Calculated properties

Fe3Co2Ni in P4/mmm, Pt substituting for Ni, 25% Pt by DFT (PBE) => lattice constant a 2.726 Å, lattice constant c 9.476 Å, mean distance from the doped site to its 8 nearest neighbours 2.602 Å, change in volume per atom 1.521 %
rhombohedral Al2CS in R3m by DFT (PBEsol) => lattice constant a 3.438 Å, lattice constant c 18.05 Å
body-centered cubic gold by DFT (PBE) => lattice constant a 3.302 Å, density 18.17 g/cm³, mean distance to the nearest neighbour 2.860 Å, mean distance from Au to its 8 nearest neighbours 2.860 Å; vs expt.: Au (fcc, Fm-3m): density = 19.32 g/cm³ (273 K)
monoclinic CoPtSi2 in P21 by DFT (PBEsol) => lattice constant a 4.547 Å, lattice constant b 4.640 Å, lattice constant c 4.716 Å, density 10.36 g/cm³, mean distance to the nearest neighbour 2.352 Å, β of the conventional cell 91.44 °
hexagonal SrCuSb in P63/mmc, Sn incorporated on the Sb sublattice, 1 in 8 by DFT (r2SCAN) => lattice constant a 4.499 Å, lattice constant c 8.998 Å, mean distance from the doped site to its 3 nearest neighbours 2.582 Å, change in volume per atom 0.474 %
trigonal GaAlP2 in P3m1, Zn incorporated on the Al sublattice, 1 in 9 by DFT (PBEsol) => lattice constant a 3.835 Å, lattice constant c 6.346 Å, mean distance from the doped site to its 4 nearest neighbours 2.340 Å, change in volume per atom -0.367 %
trigonal Ge3Si in P3m1 by DFT (r2SCAN) => lattice constant a 3.955 Å, lattice constant c 12.99 Å
Na6ZnSn2 in C2/m by DFT (r2SCAN) => lattice constant a 10.01 Å, lattice constant b 5.460 Å, lattice constant c 9.318 Å, β of the conventional cell 98.14 °; vs expt.: a = 10.077, b = 5.473, c = 9.316 Å (single crystal, 293 K, single-crystal X-ray diffraction, on the paper's own axes)
CoSi2 in P4/mmm by DFT (PBEsol) => lattice constant a 2.695 Å, lattice constant c 5.079 Å, density 5.183 g/cm³, mean distance to the nearest neighbour 2.334 Å, shortest distance between two atoms 2.325 Å; vs expt.: CoSi2 (Fm-3m): density = 4.9 g/cm³ (300 K)
trigonal WMoS3Se in P3m1 by PBE+D3(BJ) => lattice constant a 3.182 Å, lattice constant c 12.24 Å
TiMoN2 in P-3m1, B substituting for N, 1 in 18 by DFT (PBEsol) => lattice constant a 2.848 Å, lattice constant c 5.534 Å, mean distance from the doped site to its 6 nearest neighbours 2.180 Å, change in volume per atom 1.119 %
InGaPAs in P3m1, Ge substituting for In, 1 in 9 by DFT (PBEsol) => lattice constant a 4.071 Å, lattice constant c 6.661 Å, mean distance from the doped site to its 4 nearest neighbours 2.423 Å, change in volume per atom -0.458 %